crystal & space group & case & method & remark & result & experiment \\
\hline
P$_{4}$Re & #61 & - & r²SCAN & - & formation energy -0.4 eV per atom & - \\
SrFe2O4 & Cmcm & - & r²SCAN & - & net magnetic moment 0.0 μB per atom & - \\
IS$_{8}$ & #2 & - & r2SCAN+rVV10 & - & computed least direct gap 2.22 eV & - \\
Ca3NF3 & Pm-3m & - & r2SCANh & - & computed band gap 3.3 eV & - \\
Li$_{7}$N$_{2}$Zr & #164 & - & r²SCAN & - & net magnetic moment 0.0 μB per atom & - \\
CrCsS$_{2}$ & #166 & - & r²SCAN & the magnetic order is undecided & largest atomic moment 2.88 μB; magnetisation 0.38 T; lead of parallel spins over the best other order 0.0 meV per magnetic atom & - \\
BLi$_{3}$N$_{2}$ & #14 & - & r²SCAN & - & density 1.78 g/cm³; energy above competing phases -203 meV/atom; cohesive energy 4.38 eV/atom & density = 1.74 g/cm³ (β, monoclinic, experimental density) \\
AsCl$_{5}$ & #215 & - & r2SCAN+D4 & - & net magnetic moment 0.0 μB per atom & - \\
Cl$_{4}$O$_{3}$SSe & #147 & - & r²SCAN & - & volume 24 Å³ per atom & - \\
Bi$_{2}$SrTe$_{4}$ & #166 & - & GGA-PBE & - & density 6.45 g/cm³; energy above competing phases 35 meV/atom; cohesive energy 2.97 eV/atom & - \\
Ge$_{4}$La$_{3}$Pd$_{4}$ & #71 & - & r²SCAN & - & net magnetic moment 0.0 μB per atom & - \\
Hf$_{2}$NiPt & #31 & - & r²SCAN & - & volume 17 Å³ per atom & - \\
PbS & #129 & - & r2SCAN+rVV10 & - & density 7.68 g/cm³; energy above competing phases 139 meV/atom; cohesive energy 3.62 eV/atom & PbS (Fm-3m): cohesive energy = 137 kcal/mol; PbS (galena, Fm-3m): density = 7.6 g/cm³ \\
La4Mn2P2O5 & P-4m2 & - & r²SCAN & - & largest atomic moment 3.71 μB; magnetisation 0.00 T & - \\
O$_{2}$Rb$_{2}$ & #62 & - & r²SCAN & - & bulk modulus 30 GPa & - \\
In$_{3}$S$_{2}$SbSe & #156 & - & HSE & - & computed least direct gap 0.20 eV & - \\
Ir$_{3}$Pd$_{2}$Si$_{3}$ & #55 & - & GGA-PBE & - & formation energy -0.5 eV per atom & - \\
KBa2GdS4 & I-42m & - & r²SCAN & - & formation energy -2.0 eV per atom & - \\
alpha-BiF$_{3}$ & - & compare: structure & DFT-LDA & - & volume in LDA 11.12 Å³ per atom; formation energy in LDA -2.465 eV per atom & volume = 12.09 Å³/atom (295 K, diffraction), formation enthalpy = -904 kJ/mol, or -2.34 eV/atom (cubic) \\
O$_{3}$PbTi & #227 & no spin & GGA-PBE & - & volume 14 Å³ per atom & O3PbTi (P4mm): volume = 12.67 Å³/atom (158 K, diffraction) \\
NbClF3 & C2/m & - & evGW0 from PBE & - & least direct gap by evGW0 4.11 eV & - \\
rock-salt BaO & Fm-3m & - & r²SCAN & - & mean linear thermal expansion at 300 K in the full quasi-harmonic approximation by r2SCAN 16.7 10⁻⁶/K; share of the positive part of the expansion at 300 K that modes with a negative Grüneisen parameter cancel, by r2SCAN 0.0 % & linear thermal expansion coefficient = 17.8 10⁻⁶/K (cubic) \\
ε-FeSi & P213 & - & r²SCAN & the magnetic order is undecided & largest atomic moment 1.50 μB; magnetisation 0.00 T; size of the spin polarisation at Fermi level 0.0 %; lead of parallel spins over the best other order -2 meV per magnetic atom & FeSi (phase not stated): saturation moment per atom = 0.1 μB (5 K, disordered alloy, per Fe atom, magnetisation measurements) \\
Ag$_{2}$F$_{7}$K & #5 & - & r²SCAN & - & density 4.08 g/cm³; cohesive energy 2.86 eV/atom & - \\
CrSbSr & #129 & - & r²SCAN & - & formation energy -0.7 eV per atom & - \\
Bi$_{8}$Cd$_{9}$La$_{2}$ & #6 & - & r²SCAN & - & formation energy -0.2 eV per atom & - \\
BiPuTe & #139 & - & r2SCAN+rVV10 & - & density 10.55 g/cm³; energy above competing phases 23 meV/atom; cohesive energy 3.95 eV/atom; states at Fermi level 0.19 per eV per atom & - \\
CuAu3S4 & C2/m & - & r2SCAN+rVV10 & - & computed band gap 0.2 eV & - \\
EuMgPd & #62 & - & r²SCAN & - & formation energy -0.6 eV per atom & - \\
AlBaN$_{3}$Si & #9 & - & r²SCAN & - & density 5.09 g/cm³; energy above competing phases 67 meV/atom; cohesive energy 5.50 eV/atom & - \\
Ni$_{2}$RhTi & #123 & - & r²SCAN & - & formation energy -0.6 eV per atom & - \\
Cs$_{2}$HfO$_{3}$ & #63 & - & G0W0@r2SCAN, before the exciton & - & computed band gap by G0W0, before the exciton 6.25 eV & - \\